DFT results

Within PBE, VMo in P4/nmm is found to have a volumetric mass density of 8.39 g/cm³, a formation energy with respect to competing phases of -22 meV/atom, a cohesion energy of 5.95 eV atom⁻¹ and a D(EF) of 0.70 per eV per atom.

Within r2SCAN, beta-MgSO4 is found to have a volume of 11.3 Å3/atom. In the lab, it shows a volume of 11.30 Å³/atom (4 K, diffraction).

Within r2SCAN+rVV10, ZrBr4 in No. 29 is found to have a volume of 32.0 Å3/atom.

A (0001)-oriented surface of BaLa2Au3Ge3 in No. 156 was studied in PBE, where its E_surf equals 0.71 J/m^2.

Within r2SCAN, beryllium-doped c-BN grown at 1600 °C (anion share 1) with a doping level of 10^18.5 cm⁻³ is found to have a supersaturation Δμ of -0.835 eV.

La3PbB in Pm-3m was studied in r2SCAN, where its volumetric mass density equals 6.89 g/cm³, its formation energy with respect to competing phases equals 126 meV/atom, its cohesion energy equals 4.59 eV atom⁻¹ and its D(EF) equals 0.34 per eV per atom.

MgBe15S16 in No. 217 was studied in r2SCAN, where its formation enthalpy equals -1.24 eV atom⁻¹.

Within DD-r2SCANH with spin-orbit coupling, Rb2ZnHfO4 in No. 82 is found to have an Eg^dir − Eg (DD-r2SCANH) of 0.30 eV.